[MACE-MPA-0 (machine-learned potential)] InGa2SbAs2 in P3m1: volume = 27.9 Å³ per atom
[GGA-PBEsol] Co4NiGe in P-6m2, at 7.5 GPa: volume = 10.6 Å³ per atom
[revPBE] zinc-blende GaAs in F-43m, -1.5% biaxial strain in the (001) plane: volume = 24.0 Å³ per atom; vs observed: unstrained GaAs (F-43m): volume = 22.59 Å³/atom (diffraction)
[GGA-PBE] orthorhombic MoNiSiGe in Pmm2, #25: volume = 13.6 Å³ per atom
[SCAN] orthorhombic NbW in Cmmm, #65: volume = 16.5 Å³ per atom
[SevenNet-0 (machine-learned potential)] monoclinic Sc2InGaO6 in Cm, #8, Cm configuration, 57% heteroatomic pairs: volume = 13.2 Å³ per atom
[GGA-PBE] orthorhombic Ir3O8 in Cmmm, #65: volume = 11.5 Å³ per atom
[EAM (force field)] orthorhombic Co3Cu in Cmmm, #65: volume = 11.3 Å³ per atom
[SCAN] B2 ScRh in Pm-3m, #221: volume = 16.3 Å³ per atom; vs observed: volume = 16.45 Å³/atom (diffraction)
[GGA-PBEsol] monoclinic disodium carbonate (Na2CO3) in C2/m, #12, (001) plane strained biaxially by -1.5%: volume = 11.3 Å³ per atom; vs observed: unstrained Na2CO3 (C2/m): volume = 11.52 Å³/atom (diffraction)
[GGA-PBEsol] ZrTiO4 in Pmc21: volume = 18.4 Å³ per atom
[r²SCAN] Ge3As4 in P63/m: volume = 27.0 Å³ per atom